Calculated properties

compound; space group; system; functional; remark; magnetic moment per atom [μ_B/atom]; lab value
Co₄Ni₅; I4/mmm; (100) facet, thickness t = 3.7 Å; DFT-HSE06; -; 1.3; -
KV₂Br₅Cl; Cm; -; DFT-r2SCAN; -; 0.6; -
Mn₂Fe₄CoNi₅; Pmm2; -; HSE03; -; 2.0; -
FeF2; -; (001) film, about 10 Å thick; DFT (LDA); not the ground state; 1.3; -
Co₅Cu; Pm; -; DFT-r2SCAN; -; 1.5; -
manganese hexafluorotitanate; Fm3̄m; -; DFT-r2SCAN; -; 0.6; -
Zr₂VN₂; C2/m; (100) facet, thickness t = 9.0 Å; DFT-r2SCAN; -; 0.3; -
UAsS; P4/nmm; -; DFT-HSE06; -; 0.9; saturation moment per atom 0.39 μB (4.2 K, spontaneous moment from easy-axis magnetisation)
Fe₂Pt₃; Fdd2; -; DFT-r2SCAN; -; 1.5; -
FeGeOSe; Pca2₁; -; BEEF-vdW; not the ground state; 1.0; -
Co2Pd2Ni; R3m; (11-20) surface, 3.9 Å film; HSE12s; doubtful: the run may have ended in a false, metastable or unconverged electronic or spin state; 1.2; -
Pd₆MnNiS₈; P2/m; -; DFT-HSE06; -; 0.3; -
sodium copper trifluoride; Pnma; (001) facet, thickness t = 8.1 Å; PBEsol+U; doubtful: the run may have ended in a false, metastable or unconverged electronic or spin state; 0.0; -
copper(II) orthovanadate; -; film with its surfaces parallel to the (001) planes, thickness ≈ 12 Å, S substituted for the outermost O; DFT-PBEsol; -; 0.1; -
Ir4Al; -; (100) film, about 9 Å thick ({310} on the underlying cubic axes), with Co for the outermost Ir; vdW-DF; -; 0.3; -
RuNi₂Cu; R3m; (112̄0) facet, thickness t = 5.1 Å; BLYP; doubtful; 0.4; -
CoRhF₆; R3̄; (112̄0) facet, thickness t = 12.4 Å; r²SCAN+rVV10; -; 0.5; -
CoAl₅; P3̄m1; (112̄0) facet, thickness t = 8.4 Å; DFT-r2SCAN; -; 0.2; -
HfIrCoAl; F4̄3m; -; DFT-HSE06; -; 0.2; -
TiPtIn; P6̄2m; -; WC; -; 0.1; -
VAl₁₂; Im3̄; (001) facet, thickness t = 7.5 Å; DFT-r2SCAN; -; 0.1; -
Co₂Cu₅; Immm; -; r²SCAN+rVV10; -; 0.5; -
fcc nickel; -; (110) facet, thickness t = 4.9 Å; DFT-r2SCAN; -; 0.8; -
ferrous pyrophosphate; C2/m; (010) facet, thickness t = 8.0 Å; optPBE-vdW; -; 0.7; -